Calculated properties

According to r²SCAN, a nanosheet of 1T-PtSe2 (P-3m1, trigonal) (4-layer stack) (remark: doubtful) has a work function of 4.89 eV.
At the PBE+D3(BJ) level, InGa3Se3S (P3m1, trigonal) shows a lattice constant a of 3.793 Å and a lattice constant c of 15.93 Å.
At the r²SCAN+rVV10 level, Ta substituting for W in WNb2 (P-3m1) (under +1% of biaxial strain in the (0001) plane ({111} on the underlying cubic axes), 1 in 9) shows a density of states within about 0.4 eV of the Fermi level of 0.898 states/eV per atom.
At the GGA-PBEsol level, the (10-10) surface of MnBi (P63/mmc, hexagonal) (slab thickness = 14.9 Å) (remark: doubtful: it includes the strain energy of another functional's geometry) shows a surface energy of 0.83 J/m².
According to GGA-PBE, the (11-20) surface of NiAl2 (P-3m1, trigonal) (slab thickness = 4.2 Å) (remark: doubtful: it includes the strain energy of another functional's geometry) has a surface energy of 1.40 J/m².
According to PET-MAD-S 1.6+D3(BJ) (machine-learned potential), a nanosheet of Bi4Te5S has an energy of mixing from Bi2Te3 and Bi2S3 as such sheets of 17.95 meV/atom.
According to GGA-PBEsol, the (001) surface of SrCrO4 (P21/c) (6.9 Å film) (remark: doubtful) has a computed band gap of 2.62 eV. Experiment gives bulk SrCrO4 (P21/c) a band gap of 2.44 eV (powder, UV-visible diffuse reflectance).
At the GGA-PBEsol level, the (100) surface of LiBGeO4 (I-4) (11.3 Å film) shows a surface energy of 1.50 J/m².
According to r²SCAN, the (0 1 0) surface of In2AlGaP4 (Cm, monoclinic) (slab thickness = 4.0 Å) has a surface energy of 0.65 J/m².
According to r²SCAN+D3(BJ), a nanosheet of beta-ZrNCl (1-layer slab) has a cleavage energy of 0.27 J/m².
According to WC, the (10-10) surface of TaNbN2 (P-3m1, trigonal) (slab thickness = 5.0 Å) has a work function of 4.14 eV.
According to r²SCAN, InAl2GaO6 (R3, rhombohedral) (remark: doubtful) has a hole mass (harmonic mean over directions) of 1.903 m_e.
At the GGA-PBEsol level, a substitutional Bi impurity at the Se site (Bi_Se) (6-fold site) in a sheet of LiSbSe2 (on 1 of 16 sublattice sites) (remark: doubtful) shows a substitution energy of 2.08 eV.
According to r²SCAN, a neutral Se interstitial (Se_i) in Cd3HgS3Se (P3m1, trigonal) (32-atom simulation cell, with respect to the elemental phases) has a defect formation energy of 1.43 eV.
At the LDA level, the (1 1 0) surface of FePt2Ni (P4/mmm, tetragonal) (slab thickness = 7.7 Å) shows a density of states within about 0.2 eV of the Fermi level of 1.401 states/eV per atom, a spin polarisation near the Fermi level of -50.60 % and a largest spin moment on one atom of 3.186 μB.
According to GGA-PBEsol, the (1 1 0) surface of zincblende GaBi (slab thickness = 17.9 Å) has a mean distance to the nearest neighbour of 2.731 Å, a distance between the film's outermost nuclei of 16.23 Å and a shortest distance between two atoms of 2.714 Å.